With r²SCAN+rVV10, we obtain for ScHS₂ (#36) an energy of formation of -1.42 eV/atom.
Calculations on the cesium silver niobium selenide Cs₂AgNbSe₄ (#70) with r²SCAN+rVV10 yield a calculated least direct gap of 2.22 eV.
Calculations on VF3 (R-3c) (double counting: following, kelvin: 600) with PBEsol+DMFT at 600 K, paramagnetic yield a paramagnet's gap by DMFT of 2.6 eV, a paramagnet's largest lasting local moment along one axis by DMFT of 2.0 μB and a largest instantaneous local moment along one axis by DMFT of 2.08 μB.
Calculations on TaGeAs (#107) with r²SCAN yield a shear modulus of 104.5 GPa and a Young's modulus of 256 GPa.
With PBE, we obtain for the Ta-Cu-Ga compound TaCuGa (#63) a density of 11.95 g/cm³, an energy above competing phases of 4 meV/atom, a cohesive energy of 4.96 eV/atom and a states at Fermi level of 0.36 per eV per atom.
With r²SCAN, we obtain for Li₂ZnGeS₄ (#82) an electronic permittivity by r2SCAN of 4.62.
Calculations on the cerium actinium oxide CeAc₃O₆ (#156) with r²SCAN yield a density of 8.61 g/cm³, an energy above competing phases of 20 meV/atom and a cohesive energy of 6.75 eV/atom.
With r²SCAN, we obtain for the lithium nickel iron oxide Li₄NiFe₃O₈ (#10) a largest atomic moment of 3.85 μB and a magnetisation of 0.00 T.
Calculations on Na2CdGeO4 (I-42m) with r²SCAN yield an energy of formation of -1.74 eV/atom.
With PBEsol, we obtain for Li2LaPd2 (I4/mmm) a net moment of 0.00 μB/atom.
With r²SCAN, we obtain for WOsB4 (Pmmn) an energy of formation of -0.35 eV/atom.
With r²SCAN+U, we obtain for K4AlCr2F12 (P42/mmc) a volume of 13.9 Å³/atom.
Calculations on the Co-Ni-Ga compound Co₂Ni₃Ga₆ (#123) with r²SCAN yield a volume of 12.7 Å³/atom.
With PBE, we obtain for the calcium bismuth fluoride Ca₂BiF₇ (#44) (compare: mixture) a volume in PBE of 13.42 Å³ per atom and a formation energy in PBE of -3.244 eV per atom.
With r²SCAN+rVV10, we obtain for CoAsP₂ (#44) a net moment of 0.00 μB/atom.
Calculations on LuF3 (R-3) with HSE06+D3 yield a calculated least direct gap of 8.72 eV, a density of 5.53 g/cm³ and an energy above competing phases of 217 meV/atom. In experiments on LuF3 (Pnma), the density is 8.44 g/cm³.
Calculations on Li2Ni3F12 (P-1) with r²SCAN yield an energy of formation of -2.18 eV/atom.
With r²SCAN+rVV10, we obtain for the manganese zirconium selenide Mn₂ZrSe₄ (#65) a density of 5.48 g/cm³ and a cohesive energy of 4.55 eV/atom.
Calculations on aluminium orthophosphate (AlPO₄) (#70) with r²SCAN yield a volume of 20.8 Å³/atom. When AlPO4 (P3121) is measured, the volume is 12.89 Å³/atom (diffraction).
With r²SCAN, we obtain for the platinum titanium fluoride PtTiF₆ (#148) a calculated least direct gap of 1.97 eV.
With r²SCAN+rVV10, we obtain for the cesium scandium titanium oxide CsScTiO₄ (#11) a density of 4.19 g/cm³, an energy above competing phases of 44 meV/atom and a cohesive energy of 6.30 eV/atom.
With r²SCAN, we obtain for the lithium zirconium nitride LiZr₂N₃ (#71) an energy of formation of -1.71 eV/atom.
Calculations on the rubidium nickel oxide RbNiO₂ (#12) with r²SCAN+U yield an energy of formation of -1.08 eV/atom.
Calculations on RbCa(OH)₃ (#1) with r²SCAN+rVV10 yield a volume of 12.6 Å³/atom.
With HSE06, we obtain for the lithium silver indium telluride LiAgIn₂Te₄ (#82) a calculated least direct gap of 1.64 eV.
Calculations on Zn(OH)₂·3H₂O (#9) with r²SCAN+rVV10 yield a density of 2.53 g/cm³, an energy above competing phases of 17 meV/atom and a cohesive energy of 3.61 eV/atom.
With HSEsol, we obtain for the rubidium tantalum sulfide Rb₃TaS₄ (#217) a calculated band gap of 3.52 eV.
Calculations on the Eu-Co-Ga compound EuCoGa₂ (#63) with r²SCAN yield a density of 7.81 g/cm³, a cohesive energy of 3.51 eV/atom and a states at Fermi level of 0.834 per eV per atom.
Calculations on Mn9Al (C2221) with r²SCAN (remark: the magnetic order is undecided) yield a net moment of 0.40 μB/atom.
Calculations on the magnesium cadmium selenide Mg₃CdSe₄ (#215) with HSE06 with spin-orbit coupling yield a calculated band gap of 2.90 eV.
With r²SCAN+rVV10, we obtain for Mn3C4Sb (C2/m) a calculated band gap of 0.00 eV.
With r²SCAN+U, we obtain for the cesium nickel oxide CsNiO₂ (#12) an energy of formation of -1.23 eV/atom.